First-principles data

PW91 predicts that cubic TiSi (#225) has a V/N of 17 Å3/atom.

DFT (LDA) predicts that tetragonal Al3In (#139) (-2% biaxial strain in the (001) plane) (remark: doubtful: the k-mesh, or the interpolation on it, may be too coarse) has a V/N of 18 Å3/atom.

PET-OMat-S+D3(BJ) (machine-learned potential) gives MgSiO3 (C2/m) a V/N of 9 Å3/atom. When MgSiO3 (Pbca) is measured, the volume is 10.42 Å³/atom (diffraction).

DFT-r2SCAN gives monoclinic HfSnTe2Se2 (#5) (+1.5% uniaxial strain along [100]) a V/N of 37 Å3/atom.